Ni4AgPdSn8 (space group C2/m, monoclinic), -3% equibiaxial strain in (001); HISS (remark: doubtful); E(ε) − E(0) 20.95 meV/atom
W2TiS2Se4 (space group P3m1, trigonal), -1.2% uniaxial strain parallel to [11-20]; r²SCAN+D3(BJ); a 3.306 Å; lattice parameter c 19.54 Å; ρ 7.194 g/cm^3; mean nearest-neighbor separation 2.491 Å; minimum first-shell distance around S 2.421 Å; first-shell S bond distance (max.) 2.430 Å
ZrSn3S4Te4 (space group C2, monoclinic); r²SCAN; near-Fermi-level density of states (DOS, window half-width ≈ 0.4 eV) 0.312 states/eV per atom
Na2CdGeSe3Te (space group Cm, monoclinic); HSE06; theoretical bandgap energy 1.48 eV
BaPb3 (space group R-3m, rhombohedral), -0.8% equibiaxial strain in (0001); r²SCAN; mean atomic volume 33.8 Å3/atom
TiCo2Sn (space group P4/mmm, tetragonal), +1% equibiaxial strain in (001); PBEsol+SOC; near-Fermi-level density of states (DOS, window half-width ≈ 0.2 eV) 0.764 states/eV per atom; largest local spin magnetic moment μ_spin 0.854 μB; largest single-atom μ_orb (magnitude) 0.050 μB; vs lab value: unstrained TiCo2Sn (Fm-3m): ordered moment = 1.03 μB (for Co, Moment per Co)
InPF6 (space group R-3, rhombohedral); r²SCAN; formation enthalpy -2.62 eV per atom
HfSn4Se10 (space group P-3m1, trigonal); LDA; m_e* 0.43 mₑ
Pu2O3 (space group P-3m1); TM; net spin moment 2.00 μB per atom
C4H3N3 (space group Pc), +4.5% uniaxial strain along [001], other dimensions held; r²SCAN+D3(BJ)-ATM; hole eff. mass (directional harmonic avg.) 5.684 mₑ; E(ε) − E(0) 3.165 meV/atom; σ (uniaxial, tension positive) 1.898 GPa
AlB2-type tantalum diboride (space group P6/mmm, hexagonal), +1.5% equibiaxial strain in (10-10); r²SCAN; mean atomic volume 9.3 Å3/atom; vs lab value: unstrained TaB2 (P6/mmm): volume = 8.81 Å³/atom (diffraction)
Ba2IrPtIn4 (space group Amm2, orthorhombic); r²SCAN; mean atomic volume 26.7 Å3/atom
Co3Ni2AgSb6 (space group R-3, rhombohedral); PET-OMat-S (machine-learned potential) (remark: without LO-TO splitting); maximum zone-center phonon frequency (no LO-TO splitting) 245 1/cm
LaSn (space group Pm-3m, cubic); BEEF-vdW; near-Fermi-level density of states (DOS, window half-width ≈ 0.2 eV) 1.490 states/eV per atom; average v_F 3.515 10⁵ m/s
ZrPd8 (space group I4/mmm, tetragonal); PBEsol; formation enthalpy -0.43 eV per atom
KBaP (space group F-43m, cubic), -1.2% equibiaxial strain in (110); PET-MAD-S 1.6 (machine-learned potential); mean atomic volume 36.3 Å3/atom